When RbVN$_2$ in #227 is calculated with RPA@r²SCAN, the heat of formation is -0.67 eV/atom. We ran GGA-PBEsol on Y3GaO6 in Cmc21 (at 10 GPa) and found that its electron effective mass m* is 0.50 m₀. We ran OFR2 on Ni$_2$InSn$_2$ in #156 and found that its atomic volume is 17.8 Å³/atom. We ran r²SCAN on D019 V$_3$Sn (-1.5% biaxial strain in the (0001) plane) and found that its atomic volume is 15.1 Å³/atom. As measured, unstrained V3Sn (P63/mmc) has a volume of 15.99 Å³/atom (diffraction). When Mn$_2$Hg$_2$STe$_3$ in #160 is calculated with r²SCAN (remark: not the ground state), the mass per unit volume is 6.149 g cm⁻³, the average nearest-neighbour interatomic distance is 2.645 Å, the unit-cell edge length a is 4.477 Å, the length of lattice vector c is 43.21 Å and the mean distance between the manganese site and the 4 closest atoms is 2.693 Å. When Zr$_6$MnSn$_2$ in #189 (at 8 GPa) is calculated with r²SCAN, the density of states within about 0.2 eV of the Fermi energy is 0.997 states/eV per atom. We ran GGA-PBEsol on GaIn$_3$AlN$_5$ in #160 (-2.25% uniaxial strain along [11-20], other dimensions held) (remark: doubtful: the gap is so narrow that the bands may be crossed or inverted) and found that its calculated E$_g$ is 0.04 eV. We ran DFT-LDA on Ag$_8$Sn in #139 and found that its atomic volume is 16.7 Å³/atom. We ran HLE17 on HgZn$_5$S$_5$Se in #156 and found that its electron effective mass m* is 0.26 m₀. We ran HSE on IrCuNi$_2$Al$_4$ in #166 and found that its calculated E$_g$ is 0.00 eV. When SnVMoS$_6$ in #156 is calculated with DFT-LDA, the density of states within about 0.2 eV of the Fermi energy is 0.356 states/eV per atom, the spin polarisation in the vicinity of the Fermi level is 17.42 % and the largest single-site spin moment (m$_{max}$) is 0.833 μB. When TaMoSi$_3$C$_5$ in #156 is calculated with r²SCAN, the unit-cell edge length a is 3.147 Å, the length of lattice vector c is 13.51 Å, the mass per unit volume is 6.035 g cm⁻³ and the average nearest-neighbour interatomic distance is 1.941 Å.